Computed values

DFT (PBEsol) gives rock-salt YO a cell volume per atom of 13.4 Å³/atom.
DFT (PBEsol) predicts that LiAgMoO4 (I-4) has a cell volume per atom of 15.4 Å³/atom.
DFT (r2SCAN) predicts that UMn2 (Fd-3m) (remark: doubtful) has an average DOS within approximately ±0.2 eV of the Fermi level of 1.119 states/eV per atom, a spin polarization near E_F of -56.73 % and a maximum atom-resolved spin moment of 3.001 μB.
r²SCAN+D3(BJ) predicts that ZrSe₃ (P2₁/m, No. 11) (+1% biaxial strain in the (001) plane) has a median photon energy of the optical transitions of 4.307 eV, a total energy per atom referenced to zero strain of 1.762 meV/atom and an average in-plane stress (tensile positive) of 1.218 GPa.
DFT (PBEsol) predicts that V₁₀SrO₁₅ (Cmce, No. 64) (+2% uniaxial strain along [010]) has a cell volume per atom of 9.8 Å³/atom. In experiments on unstrained V10SrO15 (Cmce), the volume is 10.29 Å³/atom (diffraction).
PBEsol+U gives Pd₂SrSi₂ (P4/nmm, No. 129) an average DOS within approximately ±0.2 eV of the Fermi level of 0.457 states/eV per atom.
r²SCAN+D3(BJ) predicts that C₆H₆S₆ (P2₁/c, No. 14) (+0.8% uniaxial strain along [010]) has a cell volume per atom of 13.3 Å³/atom. In experiments on unstrained C6H6S6 (P21/c), the volume is 14.51 Å³/atom (293 K, diffraction).
DFT (PBEsol) gives RuNbLiGe (F4̄3m, No. 216) (remark: without LO-TO splitting) a top zone-centre optical mode of 440 cm-1.
DFT (PBEsol) predicts that CoTaSc₂ (Imm2, No. 44) (remark: without LO-TO splitting) has a top zone-centre optical mode of 258 cm-1.
DFT (r2SCAN) predicts that GaMnCu₂ (Fm3̄m, No. 225) has a heat of formation of -0.15 eV atom⁻¹.
GW (G0W0@HSE06) gives ZnBa₃Se₄ (R3̄c, No. 167) (-0.8% uniaxial strain along [0001]) a calculated electronic band gap of 3.10 eV.
DFT (PBEsol) gives Sn4Si7C (Pm) (+1% biaxial strain in the (010) plane) a cell volume per atom of 22.4 Å³/atom.
hybrid DFT (HSE06) gives SnZrO3 (Amm2) (+1% biaxial strain in the (010) plane, other dimensions held) an electron effective mass of 0.37 m0.
WC gives CdHfN2 (I41/amd) a cell volume per atom of 12.6 Å³/atom.
DFT (PBEsol) gives SnHg₅STeSe₄ (Cm, No. 8) a cell volume per atom of 23.7 Å³/atom.
DFT (r2SCAN) gives W₃Si₂ (P4/mbm, No. 127) (+2% biaxial strain in the (001) plane, other dimensions held) a ⟨d_NN⟩ of 2.564 Å, a shortest W nearest-neighbour distance of 2.564 Å and a longest W–neighbour distance in the first coordination sphere of 2.608 Å.
DFT (PBEsol) gives ZrCdO₃ (Pnma, No. 62) (on the lattice of CaZrO3) a polycrystalline shear modulus in the Voigt-Reuss-Hill approximation of 70.10 GPa, a polycrystalline Young's modulus (Hill) of 184.3 GPa, a Poisson's ratio (Voigt–Reuss–Hill average) of 0.314, a v_L (polycrystal) of 6.277 km s⁻¹ and a polycrystalline shear wave velocity of 3.266 km s⁻¹.
r²SCAN+SOC gives Ta8Si (I4/mmm) an average DOS within approximately ±0.2 eV of the Fermi level of 0.827 states/eV per atom.
DFT (PBEsol) predicts that Mn₂BaAs₂ (I4/mmm, No. 139) has a cell volume per atom of 20.9 Å³/atom.
DFT (PBEsol) gives AlInPSb (P3m1, No. 156) a polycrystalline shear modulus in the Voigt-Reuss-Hill approximation of 28.63 GPa, a polycrystalline Young's modulus (Hill) of 73.89 GPa, an elastic stiffness constant C11 of 100.5 GPa, an elastic stiffness constant C12 of 42.13 GPa, an elastic stiffness constant C13 of 30.66 GPa and an elastic stiffness constant C33 of 121.6 GPa.
SevenNet-0 (machine-learned potential) predicts that MnCu₄Te₄ (I4̄2m, No. 121) has an elastic stiffness constant C44 of 16.78 GPa, a Poisson's ratio (Voigt–Reuss–Hill average) of 0.391, a v_L (polycrystal) of 3.250 km s⁻¹, a polycrystalline shear wave velocity of 1.374 km s⁻¹ and a Debye temperature (elastic) of 160.5 K.
SOGGA predicts that TiW₃S₇Te (P3m1, No. 156) has an average DOS within approximately ±0.4 eV of the Fermi level of 0.165 states/eV per atom.
hybrid DFT (HSE06) gives Pb2ZrSnO6 (P4/mmm) a heat of formation of -1.97 eV atom⁻¹.
MACE-MPA-0 (machine-learned potential) gives InMnNb (P6₃/mmc, No. 194) a cell volume per atom of 17.7 Å³/atom.